## ordered In0.5Ga0.5N [No. 8], +3% uniaxial strain along [100], other dimensions held
RPBE results
calculated Eg^dir: 0.219 eV
measured: In0.5Ga0.5N (alloy, wurtzite, P63mc): band gap 1.75 eV (film, 295 K, optical absorption)

## lonsdaleite (C), at 8 GPa
GW (G0W0 from PBEsol) results
calculated Eg^dir: 6.673 eV
measured: C (Fd-3m) at ambient pressure: smallest direct gap 7.3 eV (ultraviolet reflectance with Kramers-Kronig analysis)

## Pb4Sn2P2O13 [No. 44]
hybrid DFT (HSE06) results
calculated Eg^dir: 2.691 eV

## Ba2H3NO6 [No. 189], +3.6% biaxial strain in the (0001) plane
GW (G0W0 from PBE) results
calculated Eg^dir: 6.166 eV